* Pb4SnSe2Te3 in R3m, No. 160: HSE06 hybrid DFT calculated band-gap energy 0.58 eV
* Ga2AlBP4 in R3m: HISS calculated band-gap energy 2.06 eV
* B2 AuMg in Pm-3m, No. 221: HSE12 calculated band-gap energy 0.00 eV
* InPbI2Br in Cm: HSE06 hybrid DFT calculated band-gap energy 2.44 eV
* magnesium copper antimonide Mg2Cu3Sb in R-3m, No. 166: r2SCAN-L calculated band-gap energy 0.00 eV
* Ni3Sn intermetallic in P63/mmc, No. 194, ε_[1-100] = -2.4%, uniaxial: HSEsol+SOC calculated band-gap energy 0.00 eV [observed: unstrained Ni3Sn (P63/mmc): band gap = 0 eV (a metal, no gap)]
* Ru7Al2 intermetallic in P-3m1, No. 164, using the Fe7Al2 cell parameters: HSE06 hybrid DFT calculated band-gap energy 0.00 eV
* Al3PAs2 in Imm2, No. 44: WC calculated band-gap energy 1.32 eV
* Fe2Ni intermetallic in C2/m, No. 12: HSE12s calculated band-gap energy 0.00 eV
* CsCl-type ZnY: r2SCAN meta-GGA calculated band-gap energy 0.00 eV [observed: band gap = 0 eV (a metal, no gap)]
* HfW2AlN4 in P3m1, on the lattice of NbW2AlN4: HSE06 hybrid DFT calculated band-gap energy 0.00 eV
* Na2YSbTe4 in P2/m, No. 10: revPBE0 calculated band-gap energy 2.06 eV